{"compound": "Mg2Pb3S3Se2(11-20)", "space_group": "R-3m", "system": "4.0 Å slab", "method": "AM05", "electron affinity [eV]": 2.8}
{"compound": "HfZr2Ga2", "space_group": "P4/mbm", "system": "aluminum substitutional on gallium, 1 out of 12", "method": "r²SCAN+SOC", "density of states within about 0.4 eV of the Fermi level [states/eV per atom]": 0.969}
{"compound": "Ba3Al2GeSi", "system": "slab model of the (100) surface, around 11 Å in thickness, indices relative to the ordered structure's axes, outermost Al exchanged for Cd", "method": "DFT-HSE06", "computed band gap [eV]": 0.0}
{"compound": "LaPtGe3(100)", "space_group": "P2/m", "system": "8.5 Å slab", "method": "rev-vdW-DF2", "computed band gap [eV]": 0.0}
{"compound": "W2B2C", "space_group": "Imm2", "method": "DFT-r2SCAN", "density [g/cm³]": 13.93, "mean distance to the nearest neighbour [Å]": 1.931, "lattice constant a [Å]": 2.992, "lattice constant b [Å]": 3.136, "lattice constant c [Å]": 10.19, "mean distance from B to its nearest neighbour [Å]": 1.715}
{"compound": "LiCaSb", "space_group": "Pnma", "method": "HSE12s", "computed widest gap near the Fermi level [eV]": 1.175, "computed gap between filled and empty levels [eV]": 1.175}
{"compound": "YScIr", "space_group": "Pnma", "method": "r²SCAN+SOC", "formation energy [eV per atom]": -0.9}
{"compound": "VCrMnGe", "space_group": "F-43m", "method": "DFT-r2SCAN", "remark": "doubtful", "formation energy [eV per atom]": -0.2}
{"compound": "powellite (calcium molybdenum oxide)", "method": "DFT-PBEsol", "computed band gap [eV]": 3.4, "experiment": "band gap = 4.5 eV (tetragonal scheelite, single crystal, optical absorption)"}
{"compound": "BaPbZr2O6", "space_group": "Fm-3m", "method": "DSH", "computed band gap [eV]": 5.1}
{"compound": "YPt2Si(100)", "space_group": "Pnma", "system": "7.3 Å slab", "method": "BLYP", "work function [eV]": 4.2}
{"compound": "USb2O6", "space_group": "C2/m", "system": "free-standing 2D crystal, 2L", "method": "HSE06+D3(BJ)", "computed band gap [eV]": 3.1}
{"compound": "Sc3Ru3Ge2Si", "space_group": "P-62m", "method": "DFT-HSE06", "computed band gap [eV]": 0.0}
{"compound": "Mg4PdAl(100)", "space_group": "I422", "system": "16.8 Å slab", "method": "DFT (LDA)", "remark": "doubtful: it includes the strain energy of another functional's geometry", "surface energy [J/m²]": 1.0}
{"compound": "MgSnAt4", "system": "neutral astatine monovacancy (next to 1 Mg and 2 Sn) in a sheet, periodic cell with 36 atoms", "method": "DFT-r2SCAN", "ionization energy [eV]": 4.7}
{"compound": "KCoCl3", "space_group": "P63/mmc", "method": "DFT-HSE06", "magnetic moment [μB per atom]": 0.6}